When ScInN2 [Cm] (-3.6% uniaxial strain along [100]) is calculated with PBEsol, the lattice constant a is 13.59 Å, the b is 3.271 Å, the cell parameter along the c axis is 6.509 Å, the D_calc is 6.633 g/cc, the mean nearest-neighbour distance is 2.183 Å and the shortest In–neighbor distance in the first coordination shell is 2.195 Å.
Experiment gives Ni20Al3B6 (Fm-3m) a = 10.48 Å (τ, cF116). We ran PBE on τ-Ni20Al3B6 and found that its lattice constant a is 10.46 Å.
When La3Co13B2 [P6/mmm] is calculated with PBE, the lattice constant a is 5.109 Å and the cell parameter along the c axis is 10.74 Å.
Experimentally, Sc3BPb (Pm-3m) has a = 4.622 Å (diffraction). We ran PBE on Sc3BPb [Pm-3m] and found that its lattice constant a is 4.684 Å, its D_calc is 5.703 g/cc and its mean nearest-neighbour distance is 2.536 Å.
When Ge3Si11 [R3m] is calculated with PBEsol, the lattice constant a is 3.875 Å, the cell parameter along the c axis is 66.38 Å, the D_calc is 3.040 g/cc, the mean nearest-neighbour distance is 2.362 Å, the shortest Ge–neighbor distance in the first coordination shell is 2.380 Å and the largest Ge–ligand distance in the first coordination shell is 2.445 Å.
We ran PBEsol on VGe2Sb [R3m] (+0.8% biaxial strain in the (0001) plane) and found that its lattice constant a is 3.661 Å, its cell parameter along the c axis is 19.98 Å, its D_calc is 6.827 g/cc, its mean nearest-neighbour distance is 2.577 Å, its shortest Ge–neighbor distance in the first coordination shell is 2.525 Å and its largest Ge–ligand distance in the first coordination shell is 3.024 Å.
We ran rVV10 on Ge3BrI5 [P3m1] and found that its lattice constant a is 4.256 Å, its cell parameter along the c axis is 20.38 Å, its D_calc is 4.843 g/cc and its mean nearest-neighbour distance is 3.015 Å.
When Cd3Sn2MgO6 [P4mm] is calculated with rVV10, the lattice constant a is 4.148 Å, the cell parameter along the c axis is 11.76 Å, the D_calc is 5.702 g/cc and the mean nearest-neighbour distance is 2.228 Å.
When Ho3CoSi2 [Pnma] is calculated with PBE, the lattice constant a is 11.31 Å, the b is 4.075 Å and the cell parameter along the c axis is 11.05 Å.
We ran PBE on Ge3Si13 [Pm] and found that its lattice constant a is 6.766 Å, its b is 3.909 Å, its cell parameter along the c axis is 12.95 Å, its D_calc is 2.870 g/cc, its mean nearest-neighbour distance is 2.378 Å and its conventional-cell β is 100.0 degrees.
In the lab, Ta5Si3 (I4/mcm) shows a = 6.513 Å (T2, tetragonal) and a density of 13.06 g/cm³ (given as specific gravity). We ran r2SCAN on α-Ta5Si3 [I4/mcm] and found that its lattice constant a is 6.530 Å, its cell parameter along the c axis is 11.87 Å, its D_calc is 12.98 g/cc, its mean nearest-neighbour distance is 2.558 Å, its shortest Ta–neighbor distance in the first coordination shell is 2.563 Å and its largest Ta–ligand distance in the first coordination shell is 3.209 Å.
When Hf2N [P42/mnm] ((001) plane strained biaxially by +1.2%) is calculated with PBEsol, the lattice constant a is 5.352 Å, the cell parameter along the c axis is 3.202 Å, the D_calc is 13.44 g/cc, the mean nearest-neighbour distance is 2.224 Å, the shortest Hf–neighbor distance in the first coordination shell is 2.224 Å and the largest Hf–ligand distance in the first coordination shell is 2.241 Å.
We ran LDA on AlGe2TaO6 [Fm-3m] (at 6 GPa) and found that its lattice constant a is 7.518 Å, its D_calc is 7.021 g/cc, its mean nearest-neighbour distance is 2.005 Å, its shortest Ge–neighbor distance in the first coordination shell is 2.659 Å, its largest Ge–ligand distance in the first coordination shell is 2.659 Å and its volumetric strain is -2.628 %.
Measurements on PtSi (Pnma) find a = 5.93 Å (oP8, on the paper's own axes) and a density of 12.4 g/cm³ (orthorhombic, 298 K). We ran PBE on orthorhombic PtSi and found that its lattice constant a is 5.657 Å, its b is 3.636 Å, its cell parameter along the c axis is 5.978 Å, its D_calc is 12.06 g/cc, its mean nearest-neighbour distance is 2.437 Å and its shortest Si–neighbor distance in the first coordination shell is 2.437 Å.
When Na3V6N11 [P4bm] (external pressure of 4 GPa) is calculated with PBEsol, the lattice constant a is 10.31 Å, the cell parameter along the c axis is 4.831 Å, the D_calc is 3.420 g/cc, the mean nearest-neighbour distance is 1.892 Å, the shortest Na–neighbor distance in the first coordination shell is 2.589 Å and the largest Na–ligand distance in the first coordination shell is 3.316 Å.
As measured, unstrained TaSiAs (tetragonal, P4/nmm) has a = 3.499, c = 7.857 Å. We ran PBEsol on TaSiAs [P4/nmm] ((001) plane strained biaxially by +0.5%) and found that its lattice constant a is 3.499 Å, its cell parameter along the c axis is 7.838 Å, its D_calc is 9.828 g/cc, its mean nearest-neighbour distance is 2.606 Å, its shortest Ta–neighbor distance in the first coordination shell is 2.656 Å and its largest Ta–ligand distance in the first coordination shell is 2.789 Å.
We ran PBEsol on V2InC [P63/mmc] (ε_[1-100] = -1.5%, uniaxial) and found that its lattice constant a is 2.955 Å, its cell parameter along the c axis is 13.50 Å, its D_calc is 7.375 g/cc, its mean nearest-neighbour distance is 2.223 Å, its shortest V–neighbor distance in the first coordination shell is 2.004 Å and its largest V–ligand distance in the first coordination shell is 2.018 Å.
We ran PBE on In4NP2As [R3m] and found that its lattice constant a is 4.097 Å, its cell parameter along the c axis is 40.46 Å, its D_calc is 5.169 g/cc and its mean nearest-neighbour distance is 2.451 Å.
When LiCo11O17 [R3m] is calculated with PBE+U, the lattice constant a is 5.679 Å and the cell parameter along the c axis is 35.21 Å.
When ZrHfO4 [P-4m2] is calculated with PBEsol, the lattice constant a is 3.576 Å, the cell parameter along the c axis is 5.172 Å, the D_calc is 8.380 g/cc and the mean nearest-neighbour distance is 2.067 Å.
We ran PBEsol on NbNiGe2Si2 [C2] (external pressure of 20 GPa) and found that its lattice constant a is 4.529 Å, its b is 7.865 Å, its cell parameter along the c axis is 4.863 Å, its D_calc is 7.524 g/cc, its mean nearest-neighbour distance is 2.541 Å and its shortest Ge–neighbor distance in the first coordination shell is 2.546 Å.
When MnRuP2 [P21/m] (-1.5% biaxial strain in the (100) plane) is calculated with PBEsol, the lattice constant a is 5.505 Å, the b is 2.909 Å, the cell parameter along the c axis is 5.938 Å, the D_calc is 7.612 g/cc, the mean nearest-neighbour distance is 2.276 Å and the shortest Mn–neighbor distance in the first coordination shell is 2.250 Å.
In the lab, unstrained Sb2SeTe2 (tetradymite type, R-3m) shows a = 4.188, c = 29.937 Å. When tetradymite-type Sb2SeTe2 [R-3m] (+0.75% uniaxial strain along [11-20]) is calculated with PBE+D3(BJ), the lattice constant a is 4.191 Å, the cell parameter along the c axis is 29.25 Å, the D_calc is 6.438 g/cc, the mean nearest-neighbour distance is 2.986 Å, the shortest Te–neighbor distance in the first coordination shell is 2.983 Å and the largest Te–ligand distance in the first coordination shell is 2.988 Å.
We ran r2SCAN+rVV10 on Cr2OSI2 [Pmm2] (external pressure of 2 GPa) and found that its lattice constant a is 3.532 Å, its b is 4.388 Å, its cell parameter along the c axis is 8.502 Å, its D_calc is 5.114 g/cc, its mean nearest-neighbour distance is 2.351 Å and its shortest Cr–neighbor distance in the first coordination shell is 2.149 Å.
We ran r2SCAN on Ag2CuSn [P-6m2] (external pressure of 4 GPa) and found that its lattice constant a is 3.009 Å, its cell parameter along the c axis is 17.68 Å, its D_calc is 9.531 g/cc and its mean nearest-neighbour distance is 2.755 Å.
We ran PBEsol on La2Ru3Fe3Si4 [P2/m] and found that its lattice constant a is 5.280 Å, its b is 7.211 Å, its cell parameter along the c axis is 5.434 Å, its D_calc is 7.766 g/cc, its mean nearest-neighbour distance is 2.480 Å and its conventional-cell β is 117.2 degrees.
When ScSbSe2Te [R3m] is calculated with PBE+D3(BJ), the lattice constant a is 3.979 Å, the cell parameter along the c axis is 28.59 Å, the D_calc is 5.745 g/cc and the mean nearest-neighbour distance is 2.793 Å.
Experimentally, unstrained CuGaS2 (chalcopyrite, I-42d) has a density of 4.35 g/cm³. We ran PBE+D3(BJ) on CuGaS2 [P4/mmm] (ε_[001] = -0.8%, uniaxial) and found that its lattice constant a is 3.552 Å, its cell parameter along the c axis is 4.899 Å, its D_calc is 5.304 g/cc, its mean nearest-neighbour distance is 2.450 Å, its shortest Cu–neighbor distance in the first coordination shell is 2.450 Å and its largest Cu–ligand distance in the first coordination shell is 2.511 Å.
When HfTi2N3 [P-3m1] is calculated with PBEsol, the lattice constant a is 3.059 Å, the cell parameter along the c axis is 7.423 Å, the D_calc is 8.733 g/cc, the mean nearest-neighbour distance is 2.143 Å, the shortest N–neighbor distance in the first coordination shell is 2.118 Å and the largest N–ligand distance in the first coordination shell is 2.199 Å.
As measured, TaC (NaCl type, Fm-3m) has a density of 14.49 g/cm³. When TaC [P63/mmc] is calculated with PBEsol, the lattice constant a is 3.684 Å, the cell parameter along the c axis is 4.389 Å, the D_calc is 12.43 g/cc and the mean nearest-neighbour distance is 2.127 Å.
When HfZr3O8 [R-3m] (external pressure of 5 GPa) is calculated with PBE, the lattice constant a is 3.589 Å, the cell parameter along the c axis is 35.17 Å, the D_calc is 7.365 g/cc, the mean nearest-neighbour distance is 2.195 Å, the shortest Zr–neighbor distance in the first coordination shell is 2.199 Å and the largest Zr–ligand distance in the first coordination shell is 2.204 Å.
When Li4NbO4 [I4/m] (external pressure of 8 GPa) is calculated with PBEsol, the lattice constant a is 7.417 Å, the cell parameter along the c axis is 3.168 Å, the D_calc is 3.519 g/cc, the mean nearest-neighbour distance is 1.857 Å, the shortest O–neighbor distance in the first coordination shell is 1.849 Å and the largest O–ligand distance in the first coordination shell is 2.013 Å.